ZnHgBe2Te4 [P3m1]; PET-MAD-S 1.6 (machine-learned potential); elastic constant C44 21.42 GPa; Poisson's ratio (Hill average) 0.281; longitudinal speed of sound in a polycrystal 3.640 km/s; transverse speed of sound in a polycrystal 2.010 km/s; elastic Debye temperature 221.8 K
post-perovskite IrCaO3, (110) surface plane, slab thickness = 6.0 Å; DFT (r2SCAN) (remark: doubtful: it includes the strain energy of another functional's geometry); surface energy 1.57 J/m²
CoNiCu4 [P3m1], (11-20) surface, 5.0 Å film; hybrid DFT (HSE06); work function 4.28 eV
ZnBr2 [P4_2/nmc]; HSE06+D3(BJ); calculated widest gap near the Fermi level 4.306 eV; calculated gap between filled and empty levels 4.306 eV
AmCl3 [P6_3/m]; DFT (r2SCAN) (remark: doubtful: it includes the strain energy of another functional's geometry); energy of formation -2.29 eV per atom [measured: formation enthalpy = -978 kJ/mol (solution calorimetry)]
RbCdInCl6 [P312], (11-20) surface, 13.3 Å film; hybrid DFT (HSE06); ionization potential 8.33 eV
InZn2La2 [P4/mbm], neutral lanthanum interstitial, periodic cell with 30 atoms; r²SCAN+D3(BJ)+SOC; density of states within about 0.4 eV of the Fermi level 0.736 states/eV per atom
PtPu2 [Pnma], (001) surface plane, slab thickness = 18.4 Å; DFT (LDA); work function 3.31 eV